- ordered HfS1.5Te0.5, ultrathin sheet: hybrid DFT (HSE06) ionization potential (IP) 5.41 eV
- Na2LiCoH6, film with its surfaces parallel to the (110) planes, thickness ≈ 7 Å: N12-SX E_vac − E_CBM 2.00 eV
- monazite-type lanthanum orthovanadate, substitutional lutetium impurity at the vanadium site (Lu_{V}), sublattice concentration 1/4: DD-r2SCANH calculated maximum bandgap in the neighbourhood of the Fermi energy 3.857 eV, calculated occupied-unoccupied gap 3.857 eV, net spin magnetisation per cell 2 Bohr magnetons, highest spin moment of any atom 0.812 Bohr magnetons; vs observed: undoped LaVO4 (monoclinic monazite, P21/c): band gap 3.4 eV (powder, 300 K, diffuse reflectance)
- Co5Ga6 (Immm): DFT (r2SCAN) formation energy -0.19 eV per atom
- AsTe2, film with its surfaces parallel to the (0001) planes, thickness ≈ 11 Å: DFT (r2SCAN) work function φ 5.27 eV
- In5Al3As4Sb4 (R3m), neutral aluminum-on-indium antisite (AlIn) (site 3 of 5), 64-atom supercell, elemental reference states: DFT-PBEsol formation enthalpy -0.21 eV
- Na4SiCN4 (C2/m): HSE12s CBM effective mass 0.56 m_e
- PrMnSi (P4/nmm): DFT (r2SCAN) density of states within about 0.2 eV of the Fermi energy 1.088 states/eV per atom, spin polarisation in the vicinity of the Fermi level 20.77 %, highest spin moment of any atom 3.744 Bohr magnetons; vs observed: PrMnSi (Pmmn): ordered moment 2.86 μB (for Mn, 2 K, neutron powder diffraction)
- Y3Ag3Ga8 (C2/m), substitutional titanium impurity at the yttrium site (TiY) (17-fold site), sublattice concentration 1/6: DFT (LDA) density of states within about 0.4 eV of the Fermi energy 0.397 states/eV per atom, net spin magnetisation per cell 0.000 Bohr magnetons, highest spin moment of any atom 0.000 Bohr magnetons
- Sr4Ni2AgAuAl8 (Cm): vdW-DF2 (remark: doubtful: it includes the strain energy of another functional's geometry) formation energy -0.46 eV per atom
- K2HgSiTe4 (I-42m), substitutional gallium impurity at the mercury site (GaHg), sublattice concentration 1/4: DFT (r2SCAN) unit cell dimension a 8.618 angstrom, unit cell dimension c 7.170 angstrom, average distance from the dopant site to its 4 nearest neighbors 2.706 angstrom, relative change in volume per atom -1.377 %
- Mg6In2Ga (P-62m): hybrid DFT (HSE06) (remark: doubtful: it includes the strain energy of another functional's geometry) formation energy -0.13 eV per atom